Computed values

Stillinger-Weber (force field) predicts that monoclinic Cd6SeTe5 (Cm) has a volume of 32.9 Å³/atom.

HSE12 predicts that orthorhombic AlAsB3P3 (Amm2) has a computed bandgap energy of 0.81 eV.

PBEsol+SOC predicts that hexagonal AgLaSn (P6_3/mmc) has a density of electronic states g(E) within roughly 0.2 eV on either side of the Fermi level of 0.313 states/eV per atom.

r2SCAN+SOC gives SrMgAu2In2 (P-3m1) a density of electronic states g(E) within roughly 0.2 eV on either side of the Fermi level of 0.368 states/eV per atom.

When unstrained Ta2O5 (Pmmm) is measured, the volume is 12.73 Å³/atom (diffraction). AM05 predicts that Ta2O5 (C2/m) (+1% biaxial strain in the (100) plane) has a volume of 18.3 Å³/atom.

HISS gives Y6PdPtAg4 (I4/mmm) a volume of 23.3 Å³/atom.

PBEsol+D3(BJ) predicts that CsNa2BN2 (I4/mmm) (remark: without LO-TO splitting) has a highest phonon wavenumber at q = 0 (without LO–TO splitting) of 1672 cm^-1.

r2SCAN meta-GGA gives tetragonal AgIn2PSe2 (I-4m2) an enthalpy of formation of -0.47 eV/atom.